DFT results

According to GGA-PBEsol, O9 Pb3 Sr1 Ta2 [P6₃/m] has a calculated band gap of 2.57 eV. According to HSE, TiZrB4 [P6/mmm] has a calculated band gap of 0.00 eV. According to CAM-B3LYP, Pb2 S2 Sn1 Te1 [P-3m1] (external pressure of 2 GPa) has a calculated band gap of 2.64 eV. At the GGA-PBEsol level, Cd1 Hf1 O4 Zn1 [Amm2] shows a calculated band gap of 1.63 eV. According to HSE, N6 Nb3 Ti2 Zr1 [P4/mmm] has a calculated band gap of 0.00 eV. According to HSEsol, Ir2 Mg6 Rh1 [P-3m1] has a calculated band gap of 0.00 eV. At the HSE level, Ga1 Hf1 Ir1 Mg1 [F-43m] shows a calculated band gap of 0.00 eV. At the HSE level, Au1 H5 Na2 [I4mm] shows a calculated band gap of 1.77 eV. At the r2SCAN+SOC level, Bi1 Cu2 Li1 S4 [I-42m] (-0.75% equibiaxial strain in (001)) shows a calculated band gap of 0.00 eV. At the TM level, Mo4 Nb3 [R3m] shows a calculated band gap of 0.00 eV. At the HSE level, Hf1 Ir1 Li1 Sn1 [F-43m] shows a calculated band gap of 2.34 eV. When BaO (rocksalt, Fm-3m) is measured, the band gap is 4.0 eV. According to GW (G₀W₀@PBEsol), BaO (baria) [F-43m] has a calculated band gap of 3.51 eV. According to GGA-PBEsol, Au1 O1 Se1 Y1 [P4/nmm] has a calculated band gap of 0.40 eV. At the HSE level, K4 Pt2 S2 Se1 Te1 [Cm] shows a calculated band gap of 2.04 eV. According to LDA, Rb1 Rh1 Te2 [P-3m1] has a calculated band gap of 0.40 eV. According to HSE06+D3(BJ), Br3 Cl1 Ge2 Y4 [Cm] has a calculated band gap of 0.48 eV. According to HSE, Ba1 F6 V2 [P-31m] (remark: not the ground state) has a calculated band gap of 3.06 eV. According to optB88-vdW, Ba2 F6 Pb1 [Immm] (-0.8% equibiaxial strain in (010)) has a calculated band gap of 4.99 eV. According to r2SCAN+SOC, La1 Pt2 Sn1 [R-3m] (in the LaPt₂Ga lattice) has a calculated band gap of 0.00 eV. According to HSE, Ni2SiO4 [Fd-3m] (-0.8% biaxial strain in the (110) plane) has a calculated band gap of 4.62 eV. According to r2SCAN+rVV10, W2Mo2Te5SSe2 [Pm] has a calculated band gap of 0.84 eV. In experiments on HfN (Fm-3m), the band gap is 0 eV (a metal, no gap). According to vdW-DF3-opt1, rock-salt hafnium(III) nitride [Fm-3m] has a calculated band gap of 0.00 eV. At the HSE level, Cu1 Ga1 Zn2 [Pmm2] shows a calculated band gap of 0.00 eV. According to r2SCAN+SOC, Ba1 Cl3 S3 Sr2 Tl3 [Cm] (+2% equibiaxial strain in (001)) has a calculated band gap of 2.79 eV.